| formula | space group | theory | remark | calculated bandgap [eV] | observed |
|---|---|---|---|---|---|
| Rb2Zn3O4 | C2/c | DFT-HSE06 | - | 3.13 | - |
| In2Ca6O | Fm-3m | DFT-r2SCAN | - | 0.00 | - |
| ZrThBa2O6 | C2/m | DFT-r2SCAN | - | 4.42 | - |
| ScAsS | Pnma | r²SCAN+rVV10 | - | 0.00 | - |
| monoclinic Cu2SiS3 | Cc | r²SCANh | - | 2.40 | band gap = 2.56 eV (powder) |
| Na3SiTe3 | P21/c | DFT-r2SCAN | - | 2.33 | - |
| AsPO5 | P212121 | DFT-HSE06 | - | 4.69 | - |
| Ho2V2C3 | C2/m | DFT-r2SCAN | 4f levels left out | 0.00 | - |